Computed values

| Crystal | Symmetry | System | Theory | Volume per atom [Å³/atom] | observed |
|---|---|---|---|---|---|
| Ti5Se4 | I4/m | - | r²SCAN | 18.5 | - |
| Sc3Pt4Al7 | C2/m | - | r²SCAN | 17.0 | - |
| HfZr | P-6m2 | - | r²SCAN | 22.5 | - |
| monoclinic Cs2GeO2Se | P2_1/c | - | r²SCAN+rVV10 | 27.0 | - |
| monoclinic Ca4Au5Ge3 | Cm | - | r²SCAN | 21.4 | - |
| monoclinic Bi2ZrO5 | P2_1/c | non-spin-polarized | r²SCANh | 13.4 | - |
| CaCd2As2 | P-3m1 | - | r²SCAN | 24.2 | volume = 23.99 Å³/atom (diffraction) |
| orthorhombic NbIrTe5 | Cmcm | - | r²SCAN+rVV10 | 27.3 | - |
| rhombohedral Ba2Nb15O32 | R-3 | - | r²SCAN | 12.8 | - |
| tetragonal Fe4Co | I4/mmm | - | r²SCAN | 11.5 | - |
| monoclinic UZr2N3 | C2/m | - | r²SCAN | 12.9 | - |
| CaBeO2 | P3121 | - | r²SCAN | 10.5 | - |